Calculated properties

Task: estimate the OFR2 result for trigonal BaSi2 (P-3m1) (at 6 GPa).
Answer: atomic volume 23 Å3/atom
Measurements on BaSi2 (P-3m1) at ambient pressure find a volume of 25.20 Å³/atom (diffraction).

Task: estimate the TM result for Pd3Si2 (R-3m).
Answer: theoretical E_g 0.0 eV